Calculated properties

compound & space group & system & theory & remark & result & measured \\
\hline
soda niter (NaNO$_3$) & - & under 5 GPa & GGA-PBEsol & - & m$_e$* 2.62 m_e & - \\
BaAuSb & #194 & - & DFT-LDA & - & atomic volume 29.2 Å3/atom & volume = 30.26 Å³/atom (293 K, diffraction) \\
antifluorite Na$_2$O & - & - & DFT-LDA & - & m$_e$* 0.33 m_e & - \\
L11 PtCu & - & - & SevenNet-l3i5 (machine-learned potential) & - & ΔH$_f$ -0.15 eV per atom & - \\
rock-salt BaS & #225 & +2% (001) biaxial strain & HSE06@PBE & - & theoretical E$_{gap}$ 3.02 eV & unstrained BaS (Fm-3m): band gap = 3.88 eV \\
GaAlSb2 & P-4m2 & +0.75% biaxial strain in the (001) plane & GGA-PBEsol & without LO-TO splitting & highest phonon wavenumber at q = 0 (without LO–TO splitting) 321 cm⁻¹ & - \\
HfSiC$_2$ & #156 & -0.8% (0001) biaxial strain & GGA-PBEsol & doubtful & orientationally averaged effective hole mass (harmonic average) 0.670 m_e & - \\
rutile GeO2 & P42/mnm & - & GGA-PBEsol & - & atomic volume 9.4 Å3/atom & volume = 9.26 Å³/atom (diffraction) \\